Calculations on Lu2MgSe4 [Cmmm] with DFT (r2SCAN) yield a volume of 24.9 Å³ per atom.

As measured, CsGdS2 (P63/mmc) has a volume of 29.35 Å³/atom (293 K, diffraction). Calculations on CsGdS2 [P6_3/mmc] with DFT (PBE) yield a volume of 30.1 Å³ per atom.

With r²SCAN+rVV10, we obtain for MgGa2Te4 [Pc] a volume of 31.9 Å³ per atom.

Calculations on BaRh3Pb3 [R-3m] with DFT (r2SCAN) yield a volume of 24.2 Å³ per atom.

With r²SCAN+U, we obtain for MnFe2TcO6 [R3] a volume of 10.6 Å³ per atom.

Calculations on Mn2Cl5 [P21] with r²SCAN+U yield a volume of 23.6 Å³ per atom.

With DFT (r2SCAN), we obtain for BaMgTaN3 [Imm2] a volume of 14.5 Å³ per atom.

With r²SCAN+rVV10, we obtain for Na5AuAs2 [R-3m] a volume of 22.9 Å³ per atom.

With DFT (r2SCAN), we obtain for lithium orthothiostannate [C2/c] a volume of 19.2 Å³ per atom.

Calculations on AsH3 [R3] with rev-vdW-DF2 yield a volume of 16.9 Å³ per atom.

With DFT (r2SCAN), we obtain for Zr6MnBi2 [P-62m] a volume of 22.7 Å³ per atom.

With DFT (PBE), we obtain for BaIrGe [P2_13] a volume of 26.2 Å³ per atom.

Calculations on C2O2N2S2 [C2/c] with r²SCAN+D4 yield a volume of 14.1 Å³ per atom.

With DFT (PBE), we obtain for Ta8GeTe [P4/nmm] a volume of 19.3 Å³ per atom.

With DFT (r2SCAN), we obtain for BaCa2F6 [P6_3/mcm] a volume of 18.6 Å³ per atom.

With r²SCAN+U+rVV10, we obtain for Cs2MnPdCl6 [I4/mmm] a volume of 26.9 Å³ per atom.